{"formula": "Mg2Zn3Te2O3", "sg": "P1", "xc": "MACE-MPA-0 (machine-learned potential)", "remark": "without LO-TO splitting", "maximum zone-center phonon frequency (no LO-TO splitting) [cm^-1]": 448}
{"formula": "RbMgIrCl6", "sg": "P312", "xc": "PET-MAD-S 1.6 (machine-learned potential)", "remark": "without LO-TO splitting", "maximum zone-center phonon frequency (no LO-TO splitting) [cm^-1]": 315}
{"formula": "Mg3HgSSe3", "sg": "Pm", "xc": "PBEsol", "remark": "without LO-TO splitting", "maximum zone-center phonon frequency (no LO-TO splitting) [cm^-1]": 323}
{"formula": "InGaAl8As4Bi6", "sg": "Pm", "xc": "PBEsol", "remark": "without LO-TO splitting", "maximum zone-center phonon frequency (no LO-TO splitting) [cm^-1]": 344}
{"formula": "C12H14N4O6Zn", "sg": "P-1", "case": "P = 0.5 GPa", "xc": "rVV10", "remark": "without LO-TO splitting", "maximum zone-center phonon frequency (no LO-TO splitting) [cm^-1]": 3270}
{"formula": "HfNb2Si3Ge3", "sg": "C2", "xc": "SevenNet-l3i5 (machine-learned potential)", "remark": "without LO-TO splitting", "maximum zone-center phonon frequency (no LO-TO splitting) [cm^-1]": 368}
{"formula": "MgCd2Sc6Al3", "sg": "C2/m", "xc": "PBEsol", "remark": "without LO-TO splitting", "maximum zone-center phonon frequency (no LO-TO splitting) [cm^-1]": 318}
{"formula": "HfTa2N", "sg": "P4/nmm", "xc": "PBEsol", "remark": "without LO-TO splitting", "maximum zone-center phonon frequency (no LO-TO splitting) [cm^-1]": 578}
{"formula": "TaRu2Al6", "sg": "Fmmm", "xc": "PET-OMat-S (machine-learned potential)", "remark": "without LO-TO splitting", "maximum zone-center phonon frequency (no LO-TO splitting) [cm^-1]": 389}
{"formula": "Co4Ni3Cu", "sg": "P2/m", "xc": "MACE-MPA-0 (machine-learned potential)", "remark": "without LO-TO splitting", "maximum zone-center phonon frequency (no LO-TO splitting) [cm^-1]": 275}
{"formula": "Al3N2As", "sg": "I-4m2", "case": "+1.5% biaxial strain in the (001) plane", "xc": "r2SCAN", "remark": "without LO-TO splitting", "maximum zone-center phonon frequency (no LO-TO splitting) [cm^-1]": 631}
{"formula": "CO2", "sg": "Pbcn", "case": "(100)-plane biaxial strain: -2.25%", "xc": "HSE06+D3", "remark": "without LO-TO splitting", "maximum zone-center phonon frequency (no LO-TO splitting) [cm^-1]": 2470, "observed": "CO2 (alpha-CO2 (cubic), Pa-3): highest zone-centre phonon 2344 cm⁻¹ (film, 65 K, infrared transmission spectroscopy)"}